1. tetragonal Sr$_2$ZrTiO$_6$ (#123): HSE calculated band gap 3.32 eV
2. orthorhombic potassium aurate (KAuO$_2$) (#63): HSE06@PBE calculated band gap 3.20 eV
3. monoclinic Li$_6$Hf$_2$O$_7$ (#15), (001) biaxial strain, ε = +1.5%: HSE06@PBE calculated band gap 5.90 eV
4. rhombohedral RbSn$_2$P$_3$O$_{12}$ (#148): GGA-PBEsol calculated band gap 3.64 eV
5. Pb2ZrTiO6 (I4mm): GGA-PBE calculated band gap 2.39 eV
6. Sr2PbTi3O9 (P4/mmm): HSE calculated band gap 3.23 eV
7. trigonal MgCdSSe (#156): GW (G₀W₀@PBE) calculated band gap 2.33 eV
8. orthorhombic YScNi$_2$Ga$_{10}$ (#47): GGA-PBEsol calculated band gap 0.00 eV
9. SnCO4 (R-3m): WC calculated band gap 1.71 eV
10. AlInGa₂O₆ (P3̄m1, #164): GW (G₀W₀@PBE) calculated band gap 3.82 eV
11. rhombohedral Si$_5$C$_4$Ge (#160), P = 4 GPa: GGA-PBEsol calculated band gap 0.00 eV
12. gamma-MgH2 (Pbcn), started as Pbcn: DFT-LDA calculated band gap 3.28 eV
13. trigonal Hg$_6$S$_3$Se$_2$Te (#156), in the Cd$_6$S$_3$Se$_2$Te lattice: GGA-PBE calculated band gap 0.00 eV
14. Cd4Zn2S3Se3 (P3m1): HSE calculated band gap 1.81 eV
15. Fe2S3O12 (R-3): GGA-PBEsol calculated band gap 0.91 eV
16. cubic perovskite LAO, (110) biaxial strain, ε = +1.5%: GGA-PBEsol calculated band gap 3.23 eV [experiment: unstrained LaAlO3 (R-3c): band gap 5.6 eV (single crystal, optical measurement)]